Sr3MgFe2O9 [P-3m1], -1.5% biaxial strain in the (0001) plane
functional: DFT (r2SCAN)
remark: doubtful
reciprocal of the direction-averaged inverse hole effective mass: 1.213 mₑ

cubic ZrPt₇ [Fm3̄m], uniaxial strain ∥ [111]: +3%
functional: DFT (r2SCAN)
atomic volume: 16.0 Å³ per atom

Ga4BN4As [R3m], at 4 GPa
functional: r2SCAN+rVV10
atomic volume: 12.0 Å³ per atom

Mn3FeCo4 [P4/mmm]
functional: rVV10
atomic volume: 11.8 Å³ per atom

rhombohedral In₃Al₂As₂Sb₃ [R3m]
functional: SevenNet-l3i5 (machine-learned potential)
formation energy per atom: -0.17 eV/atom

Ta2WS2Se4 [P3m1]
functional: vdW-DF2
formation energy per atom: -0.72 eV/atom

KNbO3 [Pm-3m]
functional: DFT (PBEsol)
atomic volume: 12.7 Å³ per atom
experimental value: KNbO3 (P4mm): volume = 12.98 Å³/atom (diffraction)

trigonal Nb₂Re₂S₅Te₃ [P3m1]
functional: HSE06+D3(BJ)
calculated bandgap energy: 0.00 eV